Computed values

Q: What does DSH give for C6H22Br4N2Sn (space group P-1) (on the lattice of C6H22Cl4N2Sn)?
A: The calculated E_g (direct) is 6.843 eV.

Q: What does r2SCAN+rVV10 give for TiSn2S3Se3 (space group R3)?
A: The calculated E_g (direct) is 0.772 eV.

Q: What does r2SCAN+D3(BJ) give for β-krypton difluoride (at 8 GPa)?
A: The calculated E_g (direct) is 3.323 eV.

Q: What does GGA-PBEsol give for Cs2HfClBr5 (space group I4mm)?
A: The calculated E_g (direct) is 3.170 eV.

Task: estimate the LDA result for GeAs4S7 (space group P-3m1) (on the lattice of GeSb4S7) (remark: doubtful: the gap is so narrow that the bands may be crossed or inverted).
Answer: calculated E_g (direct) 0.623 eV

Q: What does optB88-vdW give for C9H11ClN2O (space group P-1) (at 2 GPa)?
A: The calculated E_g (direct) is 2.711 eV.

Task: estimate the DD-RSH-CAM result for C14H18Au2Cl4N2 (space group C2/m) (+0.75% biaxial strain in the (001) plane).
Answer: calculated E_g (direct) 4.155 eV

Task: estimate the HSE12 result for wurtzite HgSe (space group P63mc).
Answer: calculated E_g (direct) 0.163 eV
Measurements on HgSe (F-43m) find a band gap of 0.0 eV (zero-gap material).

Q: What does HSE give for bismuth niobate (BiNbO4) (space group I4_1/a)?
A: The calculated E_g (direct) is 4.372 eV and the directional harmonic mean hole mass ⟨1/m_h*⟩⁻¹ is 1.172 m_e.
In the lab, BiNbO4 (P-1) shows a band gap of 3.36 eV (powder, diffuse reflectance).

Q: What does LMBJ give for SiGe (space group I-4)?
A: The calculated E_g (direct) is 1.785 eV.

Q: What does HSE give for Cd5HgS3Te3 (space group Cm)?
A: The calculated E_g (direct) is 1.107 eV.

Task: estimate the HSE06+D3 result for C38H22 (space group P2_1/c).
Answer: calculated E_g (direct) 2.023 eV and directional harmonic mean hole mass ⟨1/m_h*⟩⁻¹ 3.828 m_e

Q: What does HSE give for Cd2ZnS2Te (space group P3m1) (-0.75% uniaxial strain along [1-100])?
A: The calculated E_g (direct) is 0.491 eV.

Q: What does LDA give for ScHTeSe (space group Cmc2_1) (remark: doubtful: the gap is so narrow that the bands may be crossed or inverted)?
A: The calculated E_g (direct) is 0.557 eV.

Task: estimate the HSE result for MgSnO3 (space group P4mm) (on the lattice of MgTiO3).
Answer: calculated E_g (direct) 3.450 eV

Q: What does HSE give for the lutetium bismuth aluminum oxide LuBiAl2O6 (space group P4/mmm)?
A: The calculated E_g (direct) is 4.500 eV.